DFT results

Compound	Symmetry	Functional	Volume per atom [Å³/atom]	measured
Cs2MgSn2Sb4	Ibam	DFT (PBE)	42	-
orthorhombic Na₃SbS₄	Pban	r2SCAN meta-GGA	26	Na3SbS4 (P-421c): volume = 23.39 Å³/atom (diffraction)